Simulation summary

Task: estimate the DFT (PBE) result for PbCaSn2O6 (space group P4/mmm, #123) (at 4 GPa).
Answer: average volume per atom 13.4 Å³/atom

Q: What does DFT (PBEsol) give for LiRu2Tl (space group I4/mmm, #139) (remark: doubtful: it includes the strain energy of another functional's geometry)?
A: The formation enthalpy is 0.49 eV per atom.

Experimentally, unstrained SiO2 (phase not stated) has a band gap of 9.0 eV (300 K).
Task: estimate the DFT-LDA result for SiO2 (space group P6322) (+2.4% biaxial strain in the (10-10) plane).
Answer: calculated band gap 6.29 eV

Task: estimate the PW91 result for RuRhCo2 (space group P3m1, #156).
Answer: D(E) averaged from about 0.2 eV below to about 0.2 eV above EF 1.053 states/eV per atom, avg. Fermi velocity vF 3.660 10⁵ m/s, spin polarization around the Fermi energy -8.31 % and maximum spin magnetic moment on a single atom 1.686 Bohr magnetons

Q: What does r2SCAN meta-GGA give for Pb4HfZrSn2O12 (space group Amm2) (+0.5% biaxial strain in the (100) plane)?
A: The calculated direct band gap is 2.934 eV.

Task: estimate the PET-MAD-S 1.6 (machine-learned potential) result for Ti8CN3 (space group C222, #21) (+1% biaxial strain in the (001) plane).
Answer: average volume per atom 12.9 Å³/atom

Task: estimate the DFT (PBEsol) result for ZrTiVN3 (space group P3m1, #156) (-3% biaxial strain in the (11-20) plane, other dimensions held).
Answer: average distance from each atom to its closest neighbor 2.051 angstrom, minimum first-shell distance around Ti 2.038 angstrom and distance from titanium to the furthest atom in its first coordination sphere 2.097 angstrom

Q: What does DFT (PBE) give for CrMoO6 (space group P4/mmm)?
A: The magnetization M is 0.03 Bohr magnetons per atom.

As measured, unstrained Ti3C2Si (P63/mmc) has a = 3.07, c = 17.67 Å and a density of 4.52 g/cm³ (theoretical density from lattice parameters).
Task: estimate the DFT (PBE) result for Ti3C2Si (space group P6_3/mmc, #194) (-1.5% biaxial strain in the (0001) plane).
Answer: lattice parameter along the a axis 3.026 angstrom, lattice parameter c 17.89 angstrom, D_calc 4.581 g/cc, average distance from each atom to its closest neighbor 2.197 angstrom, minimum first-shell distance around Ti 2.077 angstrom and distance from titanium to the furthest atom in its first coordination sphere 2.172 angstrom

Q: What does PBE+D3(BJ) give for palladous bromide (PdBr2) (space group C2/c, #15) (+1.2% shear strain between [001] and [010]) (remark: doubtful)?
A: The ε(0) is 7.4.

Q: What does optB86b-vdW give for titanium (Ti) (space group Im-3m, #229)?
A: The D(E) averaged from about 0.2 eV below to about 0.2 eV above EF is 2.203 states/eV per atom and the avg. Fermi velocity vF is 3.064 10⁵ m/s.

Q: What does DFT (PBEsol) give for In3AlN4 (space group Pm, #6)?
A: The harmonic average of the effective mass of holes over crystal directions is 0.162 m_0.

Q: What does PET-MAD-S 1.6 (machine-learned potential) give for cubic LaTiO3 (space group Pm-3m) (+2.4% biaxial strain in the (001) plane, other dimensions held)?
A: The E_strain is 16.63 meV per atom and the average in-plane stress (tensile positive) is 8.722 GPa.

Q: What does DFT (PBE) give for ZnCd3O4 (space group P-43m, #215) (+2.25% uniaxial strain along [001])?
A: The E_strain is 0.762 meV per atom and the uniaxial stress σ (positive in tension) is 0.757 GPa.

Q: What does DFT (PBE) give for BaSrAl8 (space group Cmmm, #65) (-0.8% uniaxial strain along [100]) (remark: without LO-TO splitting)?
A: The highest optical phonon frequency at Γ is 351 cm^-1.

Task: estimate the DFT (PBEsol) result for RbLaSn2O6 (space group P4/mmm).
Answer: lattice parameter along the a axis 4.070 angstrom, lattice parameter c 8.188 angstrom, D_calc 6.830 g/cc, average distance from each atom to its closest neighbor 2.194 angstrom, minimum first-shell distance around Rb 2.878 angstrom and distance from rubidium to the furthest atom in its first coordination sphere 3.102 angstrom

Task: estimate the MACE-MPA-0 (machine-learned potential) result for AgCu3Co2Sn2 (space group Amm2, #38).
Answer: Hill shear modulus 38.65 GPa, Young's modulus (Voigt–Reuss–Hill average) 103.9 GPa, Poisson's ratio νH in the Hill approximation 0.344, polycrystalline longitudinal sound velocity 4.181 km s⁻¹, speed of sound (shear waves, polycrystal) 2.039 km s⁻¹ and elastic-constant Debye temperature TD 279.0 K

Task: estimate the mBJ result for LaYIn2O6 (space group P3m1, #156) (at 3 GPa).
Answer: calculated direct band gap 3.207 eV

Task: estimate the WC result for Al3InN4 (space group Pm-3m, #221) (remark: doubtful: it includes the strain energy of another functional's geometry).
Answer: formation enthalpy -0.73 eV per atom

Q: What does DFT-LDA give for Cd3SeTe2 (space group P6_3mc, #186)?
A: The average volume per atom is 30.6 Å³/atom.

Q: What does DFT (PBE) give for InGaN2 (space group P-4m2)?
A: The elastic tensor component C44 is 98.38 GPa.

Measurements on Pb2Au (I4/mcm) find a band gap of 0 eV (a metal, no gap).
Q: What does SCAN give for CuAl2-type Pb2Au?
A: The calculated band gap is 0.00 eV.

Measurements on CdSe (P63mc) find a hole mass of 0.6 m_e (density-of-states).
Q: What does DFT (PBE) give for cadmoselite (cadmium(II) selenide)?
A: The harmonic average of the effective mass of holes over crystal directions is 0.199 m_0.

Task: estimate the r2SCAN+rVV10 result for Cs3Rb2Br2I3 (space group I4/mmm, #139) (+2.4% uniaxial strain along [001], other dimensions held).
Answer: calculated direct band gap 4.147 eV